DFT results

Crystal & Space group & Case & Functional & Cell volume per atom [Å³ per atom] & experimental value \\
\hline
C10H4Cl2N2S & P-1 & at 6 GPa & HSE06+D3 & 10.2 & C10H4Cl2N2S (P-1) at ambient pressure: volume = 13.25 Å³/atom (299 K, diffraction) \\
Ni3Cu2Zn3 & Immm & -1.5% biaxial strain in the (001) plane & PET-OMat-S (machine-learned potential) & 11.8 & - \\
calcium metavanadate & C2/m, no. 12 & -1.5% uniaxial strain parallel to [010] & r2SCAN & 14.2 & - \\
ZnMg$_2$P$_2$ & Ibam, no. 72 & - & PBEsol & 17.8 & - \\
AlZn$_2$Au$_8$ & C2/m, no. 12 & - & SOGGA11 & 16.7 & - \\
Mg$_2$Cd$_2$SeTe$_3$ & P3m1, no. 156 & - & B1WC & 31.7 & - \\
Fe$_5$VS$_8$ & Pm, no. 6 & P = 10 GPa & PBEsol & 13.4 & - \\
Ru$_3$Ge & Fm-3m, no. 225 & - & r2SCAN & 14.1 & - \\
Al$_3$CrTi$_2$Sc$_2$ & I-4m2, no. 119 & - & PBEsol & 16.5 & - \\
Sn$_3$Pb$_4$S$_7$ & R3m, no. 160 & - & r2SCAN & 25.8 & - \\
Ir$_7$W & Fm-3m, no. 225 & - & optB88-vdW & 14.7 & - \\
InCu$_2$BSe$_4$ & Ama2, no. 40 & - & PET-OMat-S (machine-learned potential) & 21.1 & - \\
Co$_4$IrZr & F-43m, no. 216 & - & PET-OMat-S (machine-learned potential) & 13.0 & - \\
NiAs-type magnesium telluride & P6$_3$/mmc, no. 194 & - & r2SCAN+D3(BJ) & 25.7 & MgTe (P63mc): volume = 33.00 Å³/atom (diffraction) \\
Al$_4$GaAs$_2$Sb$_3$ & I-4m2, no. 119 & under biaxial strain of -1% in the (001) plane & r2SCAN & 26.5 & - \\
FeTaSc$_2$ & Imm2, no. 44 & - & PET-OMat-S (machine-learned potential) & 18.4 & - \\
Al$_4$NiTiRu$_2$ & P4mm, no. 99 & - & PBEsol & 13.5 & - \\
Ti$_2$YLaO$_6$ & P4/mmm, no. 123 & - & PBEsol & 11.6 & - \\
Ba$_2$Ge$_2$AsP$_3$ & C2, no. 5 & - & r2SCAN & 26.6 & - \\
Mn$_2$LaGe$_2$N & Cmmm, no. 65 & - & PBEsol & 14.7 & - \\
W$_5$Te$_8$ & C2/m, no. 12 & +0.75% uniaxial strain parallel to [001] & r2SCAN & 24.2 & - \\
Rb2PbHfSe4 & P-1 & P-1 order & PBEsol & 29.4 & - \\
BiCoTa$_3$ & P2$_1$/m, no. 11 & - & PET-OMat-S (machine-learned potential) & 18.8 & - \\
Ru$_2$ScKO$_6$ & P4/mmm, no. 123 & - & AM05 & 11.3 & - \\
LaAu & Pm-3m & - & r2SCAN & 26.8 & - \\
CdMg7S6Se2 & P3m1 & +2% biaxial strain in the (0001) plane & SevenNet-0 (machine-learned potential) & 25.1 & - \\
Cu$_8$SF$_6$ & R-3, no. 148 & - & r2SCAN & 12.0 & - \\
gamma-elemental nitrogen & - & P = 4 GPa & PET-MAD-S 1.6+D3(BJ) (machine-learned potential) & 14.7 & - \\
HgRbCsTe & P4/nmm, no. 129 & - & PET-OMAD-S (machine-learned potential) & 40.3 & - \\
Mg3ZnCd2S4Se2 & P1 & - & PBEsol & 23.7 & - \\
magnesium boronitride & P4/mmm, no. 123 & under biaxial strain of -1% in the (001) plane & HSE06 & 10.5 & unstrained Mg3BN3 (P63/mmc): volume = 12.46 Å³/atom (diffraction) \\
Sc$_2$Bi$_2$BaO$_7$ & R32, no. 155 & - & MACE-MPA-0 (machine-learned potential) & 21.2 & - \\